First-principles data

Calculations on lead strontium tin oxide (PbSrSn2O6) (space group No. 121) with r2SCAN+rVV10 yield an electron effective mass of 0.39 m_e. With LDA, we obtain for Hg6SSe2Te3 (space group P3m1) (remark: doubtful: it includes the strain energy of another functional's geometry) a formation energy of -0.16 eV/atom. With PBEsol, we obtain for Pb2ZnS2Se (space group No. 119) a formation energy of -0.39 eV/atom. Calculations on Ba2InTaO6 (barium indium tantalate) (space group No. 123) with WC (remark: doubtful) yield a hole mass (harmonic mean over directions) of 0.664 m_e. Calculations on TiAsCl (space group No. 156) ((0001) biaxial strain, ε = -0.5%) with PBE+SOC yield a computed smallest direct gap of 0.789 eV. With PBE, we obtain for Hf2CN (space group P4/mmm) a bulk modulus of 257 GPa. With PBEsol, we obtain for Sn5Si2C3 (space group No. 8) a mean distance from the Sn site to its first shell of neighbours of 2.778 Å. Calculations on Cu3Au-type PtCu3 with r2SCAN (remark: doubtful: it includes the strain energy of another functional's geometry) yield a formation energy of -0.15 eV/atom. As measured, it has a formation enthalpy of -0.112 eV per atom. With PBEsol, we obtain for Sn2O3 (tin sesquioxide) (space group No. 14) (fixed Pb2O3 cell) an electron effective mass of 1.00 m_e. With r2SCAN, we obtain for ordered Hg0.25Zn0.75S0.5Se0.5 (space group No. 8) (uniaxial strain ∥ [100]: -1.5%) an energy relative to the unstrained cell of 1.403 meV/atom and a uniaxial stress, positive in tension of -1.258 GPa. Calculations on tantalum niobium molybdenum phosphide (TaNbMoP3) (space group No. 174) with r2SCAN yield a density of states within about 0.2 eV of the Fermi level of 0.414 states/eV per atom. Calculations on Fe4Ni (space group Fmmm) with EAM (force field) yield a lowest optical phonon at the zone centre (negative if imaginary) of 52.22 cm⁻¹. With MACE-MPA-0 (machine-learned potential), we obtain for CoNi6Cu (space group P4/mmm) (+1.6% uniaxial strain along [001], other dimensions held) an energy relative to the unstrained cell of 2.339 meV/atom and a uniaxial stress, positive in tension of 4.181 GPa. Calculations on ordered HgSe0.2Te0.8 (space group No. 139) (fixed Pb5SeTe4 cell) with HSE06 yield a computed band gap of 0.00 eV. With RPBE, we obtain for potassium sodium niobium selenide (K2NaNb3Se9) (space group No. 156) (remark: doubtful: it includes the strain energy of another functional's geometry) a formation energy of -0.70 eV/atom. With PBE+rVV10L, we obtain for PbSiN2 (space group No. 156) ((0001) biaxial strain, ε = +1%) a computed band gap of 0.85 eV. With WC, we obtain for cubic tungsten trioxide a computed smallest direct gap of 1.665 eV. In the lab, WO3 (P21/c) shows a smallest direct gap of 3.5 eV (direct optical gap, photoelectrochemical). Calculations on a sheet of WMoS4 with rev-vdW-DF2 yield an ionization potential of 5.99 eV. With r2SCAN, we obtain for ordered AgGaTe0.5Se1.5 (space group No. 42) (remark: without LO-TO splitting) a highest zone-center phonon of 256 cm-1. Calculations on WTaCN (space group Pm) (+1.5% biaxial strain in the (001) plane) with SevenNet-0 (machine-learned potential) yield a volume of 11.2 Å³/atom. With GW (G0W0 from PBEsol), we obtain for ordered Sc0.5Ga0.5N (space group No. 156) a computed smallest direct gap of 3.027 eV. With PBEsol, we obtain for TiGe2O6 (space group No. 21) a lowest optical phonon at the zone centre (negative if imaginary) of -80.42 cm⁻¹. Calculations on a freestanding sheet of GeSb2Se2Te2 (-1.5% in-plane biaxial strain) with TPSS yield an electron effective mass of 0.33 m_e. With PBEsol, we obtain for MgZn3O4 (space group P3m1) (-1% biaxial strain in the (0001) plane) a strain normal to the (0001) plane of 1.034 %.